First-principles data

When double perovskite Ca2NiOsO6 is calculated with r²SCAN, the largest atomic moment is 1.58 μB, the magnetisation is 0.00 T, the size of the spin polarisation at Fermi level is 100 % and the lead of parallel spins over the best other order is -60 meV per magnetic atom. Measurements on it find a saturation moment per atom of 0.048 μB (powder, 5 K, SQUID hysteresis loop to 5 T).
We ran r²SCAN on tetragonal Cu4MnSe4 (space group I-42m, tetragonal) and found that its largest atomic moment is 3.75 μB, its magnetisation is 0.21 T, its size of the spin polarisation at Fermi level is 52 % and its lead of parallel spins over the best other order is 23 meV per magnetic atom.
When Cu3Mn4ThO12 (space group Im-3) is calculated with r²SCAN, the largest atomic moment is 2.95 μB, the magnetisation is 0.65 T, the size of the spin polarisation at Fermi level is 100 % and the lead of parallel spins over the best other order is -88 meV per magnetic atom. In experiments on it, the saturation moment per atom is 0.47 μB (perovskite-like, powder, neutron diffraction).
We ran r²SCAN on rhombohedral Sc2Fe3Ir (space group R-3m, rhombohedral) and found that its largest atomic moment is 2.75 μB, its magnetisation is 0.84 T, its size of the spin polarisation at Fermi level is 29 % and its lead of parallel spins over the best other order is 176 meV per magnetic atom.
We ran HSE on triclinic AgVCl5 (space group P-1, triclinic) (remark: the magnetic order is undecided) and found that its largest atomic moment is 0.94 μB and its magnetisation is 0.06 T.
We ran r2SCAN+U on monoclinic TiV3O9 (space group C2/m, monoclinic) (remark: the magnetic order is undecided) and found that its largest atomic moment is 0.68 μB, its magnetisation is 0.07 T, its size of the spin polarisation at Fermi level is 56 % and its lead of parallel spins over the best other order is 0.0 meV per magnetic atom.
We ran r²SCAN on cubic MnCo (space group Pm-3m, cubic) and found that its largest atomic moment is 3.02 μB, its magnetisation is 2.05 T, its size of the spin polarisation at Fermi level is 85 % and its lead of parallel spins over the best other order is 48 meV per magnetic atom.
We ran r2SCAN+U on triclinic Na3Ni2O5 (space group P-1, triclinic) and found that its largest atomic moment is 1.01 μB, its magnetisation is 0.00 T and its lead of parallel spins over the best other order is -3 meV per magnetic atom.
We ran r²SCAN on monoclinic Ag2MnSiSe4 (space group Pc, monoclinic) and found that its largest atomic moment is 4.28 μB, its magnetisation is 0.00 T and its lead of parallel spins over the best other order is -7 meV per magnetic atom.
When MgCr2B2 (space group I4/mmm) is calculated with r²SCAN, the largest atomic moment is 2.22 μB, the magnetisation is 0.00 T, the size of the spin polarisation at Fermi level is 0.00 % and the lead of parallel spins over the best other order is -41 meV per magnetic atom.
When tetragonal FeTa2O6 (space group P42/mnm, tetragonal) is calculated with r²SCAN, the largest atomic moment is 3.46 μB, the magnetisation is 0.00 T and the lead of parallel spins over the best other order is -3 meV per magnetic atom. In the lab, it shows an ordered moment of 4.08 μB (for Fe).
We ran r²SCAN on orthorhombic Ta2MnAl3 (space group Cmcm, orthorhombic) and found that its largest atomic moment is 2.91 μB, its magnetisation is 0.00 T, its size of the spin polarisation at Fermi level is 0.00 % and its lead of parallel spins over the best other order is -17 meV per magnetic atom.